- β-manganese monoboride: GGA-PBE average volume per atom 8 Å³/atom; vs measured: volume 8.59 Å³/atom (300 K, diffraction)